When Al7P2As3Sb2 in R3m, No. 160 (+3% biaxial strain in the (10-10) plane, other dimensions held) is calculated with PET-MAD-S 1.6 (machine-learned potential) (remark: without LO-TO splitting), the highest zone-center phonon frequency is 405 cm-1.
We ran PET-OMAD-S (machine-learned potential) on BaCaMg in P4/nmm and found that its lowest optical phonon at the zone centre (negative if imaginary) is 38.77 cm⁻¹.
When CuPt-ordered Ga2AsSb is calculated with LDA, the volume is 25.0 Å³/atom.
When TiAl3-type Pd3In in I4/mmm (at 7.5 GPa) is calculated with SCAN, the calculated band gap is 0.00 eV.
We ran r²SCAN on Lu2S2Se in Immm, No. 71 (remark: without LO-TO splitting) and found that its highest zone-center phonon frequency is 323 cm-1.
As measured, unstrained GeO2 (rutile, P42/mnm) has a band gap of 4.68 eV (10 K, optical absorption). When α-PbO2-type germanium oxide (+1.5% biaxial strain in the (001) plane) is calculated with HSEsol, the calculated band gap is 3.69 eV.
When stannite silver zinc tin sulfide (+0.5% biaxial strain in the (001) plane) is calculated with GW (G0W0@r2SCAN), the calculated band gap is 1.34 eV.
We ran GGA-PBEsol on HfTi2PtS8 (hafnium titanium platinum sulfide) in C2/m, No. 12 and found that its mean distance from the Ti site to its 6 nearest neighbours is 2.422 Å.
When ScYSe3 (scandium yttrium selenide) in P21/m, No. 11 is calculated with GLLB-SC, the hole mass (harmonic mean over directions) is 0.626 m_e.
When intermetallic PtCd in P4/mmm, No. 123 is calculated with r²SCAN, the density of states within about 0.2 eV of the Fermi level is 0.256 states/eV per atom, the mean Fermi velocity is 10.66 10⁵ m/s, the Drude plasma energy (mean over directions) is 7.255 eV, the Drude plasma energy (in the basal plane) is 6.729 eV, the Drude plasma energy (along c) is 8.206 eV and the resistivity times mean free path, ρλ (mean over directions) is 11.35 10⁻¹⁶ Ω m².
We ran r2SCAN+SOC on intermetallic BaAg2ZnSn in Imm2, No. 44 and found that its density of states within about 0.2 eV of the Fermi level is 0.325 states/eV per atom.
We ran r²SCAN on rhombohedral bismuth (+1.6% biaxial strain in the (11-20) plane, other dimensions held) and found that its density of states within about 0.2 eV of the Fermi level is 0.078 states/eV per atom, its energy relative to the unstrained cell is 3.688 meV/atom and its mean in-plane stress, positive in tension is 0.977 GPa.
When Hf2AlN (hafnium aluminum nitride) in C2/m, No. 12 is calculated with HSE, the density of states within about 0.4 eV of the Fermi level is 0.294 states/eV per atom.
When Fr2AgSbBr2Cl4 in I4/mmm, No. 139 is calculated with optB86b-vdW, the volume is 32.0 Å³/atom.
When Ag2CdSiTe4 in I-42m, No. 121 is calculated with GGA-PBEsol, the bulk modulus is 48 GPa.
When Ti2V3Pd in R-3m is calculated with LDA, the density of states within about 0.2 eV of the Fermi level is 0.855 states/eV per atom.
We ran MACE-MPA-0 (machine-learned potential) on intermetallic LaZn2Ga3 in P6/mmm, No. 191 and found that its shear modulus (Hill average) is 26.65 GPa, its Young's modulus (Hill average) is 70.58 GPa, its elastic constant C11 is 94.77 GPa, its elastic constant C12 is 46.08 GPa, its elastic constant C13 is 49.29 GPa and its elastic constant C33 is 130.1 GPa.
When Ca3LaY3O9 (calcium lanthanum yttrium oxide) in R3, No. 146 is calculated with r²SCAN (remark: doubtful), the hole mass (harmonic mean over directions) is 2.300 m_e.
We ran TM on ZrPt2SSe5 in P3m1, No. 156 (remark: doubtful: it includes the strain energy of another functional's geometry) and found that its formation energy is -0.71 eV/atom.
We ran HSE on Mg4SnSe5 (magnesium tin selenide) in Immm, No. 71 and found that its mean electron effective mass is 0.30 m_e.
In experiments on LaScO3 (Pnma), the band gap is 6.0 eV (onset of optical conductivity). We ran HSE12s on lanthanum scandate in P21/m, No. 11 and found that its calculated band gap is 5.51 eV.
When rock-salt SrO in Fm-3m (+2.4% shear strain between [001] and [110]) is calculated with sX-LDA, the lowest optical phonon at the zone centre (negative if imaginary) is 238.9 cm⁻¹.
We ran HSE on In3GaAlN5 (indium gallium aluminum nitride) in R3m, No. 160 (-1.5% biaxial strain in the (10-10) plane) and found that its calculated smallest direct gap is 1.338 eV, its energy relative to the unstrained cell is 5.909 meV/atom and its mean in-plane stress, positive in tension is -4.680 GPa.
When ScIn2Ga2N5 (scandium indium gallium nitride) in R3m, No. 160 is calculated with r²SCAN (remark: without LO-TO splitting), the highest zone-center phonon frequency is 702 cm-1.